CuSbF6 (R-3): calculated and measured properties

Lattice constant a. Calculations give 5.66 Å with PBEsol, 5.116 Å with r2SCAN+D3(BJ) and 5.292 Å with r²SCAN. In the lab it is 5.304 Å (single crystal, single-crystal XRD).

Lattice constant c. Calculations give 14.35 Å with r2SCAN+D3(BJ), 14.2 Å with r²SCAN and 13.93 Å with PBEsol. In the lab it is 14.53 Å (single crystal, single-crystal XRD).